- MgS in P63mc: GGA-PBE calculated smallest direct gap 3.481 eV
- zinc-blende GaN in F-43m: GW (G0W0@PBE) calculated smallest direct gap 2.749 eV [expt.: band gap 3.3 eV (zincblende, direct)]
- wurtzite InAs in P63mc: r2SCAN+D3(BJ) calculated smallest direct gap 0.212 eV [expt.: InAs (wurtzite, P63mc): band gap 0.48 eV (nanostructure, 10 K, polarized photocurrent spectroscopy)]
- Al4Te2SeS in P3m1, #156: GW (G0W0@PBEsol) calculated smallest direct gap 2.103 eV
- HfGe2SiO8 in Cmmm, +2.4% uniaxial strain along [010]: HSE06@PBE calculated smallest direct gap 4.131 eV
- Bi2TeSe in P3m1, #156, (0001) in-plane biaxial strain of -1%: PBE+D3(BJ) (remark: doubtful: the k-points may have missed a band edge, or a crossing of bands) calculated smallest direct gap 0.159 eV
- SnGe5N8 in R-3m, #166, under 4 GPa pressure: r²SCAN calculated smallest direct gap 2.206 eV
- TiSi3C4 in P3m1, #156: DFT-LDA calculated smallest direct gap 1.292 eV
- InF3 in R-3c, #167, under 8 GPa pressure: PBE0@PBE calculated smallest direct gap 7.313 eV [expt.: InF3 (R-3c) at ambient pressure: band gap 8.2 eV]
- Sn3Ge5Se7Te in Pm, #6, +3.6% shear, axes [100] and [010]: rev-vdW-DF2 calculated smallest direct gap 0.555 eV
- In2GaN3 in P3m1, #156: DFT-LDA (remark: doubtful: the gap is so narrow that the bands may be crossed or inverted) calculated smallest direct gap 0.050 eV
- YInAlN3 in Amm2, #38: HSE calculated smallest direct gap 1.099 eV
- GaAl3Sb2As2 in R3m: PBE0 calculated smallest direct gap 1.202 eV
- PbSbAsO6 in P312, #149, (0001) in-plane biaxial strain of +1.2%: HSE calculated smallest direct gap 3.433 eV
- rutile TiO2 in P42/mnm: PBE0 calculated smallest direct gap 4.082 eV [expt.: smallest direct gap 3.2 eV (rutile)]
- Bi2Sb4Te9, 2D slab, +2% equibiaxial in-plane strain: PW91 calculated smallest direct gap 0.871 eV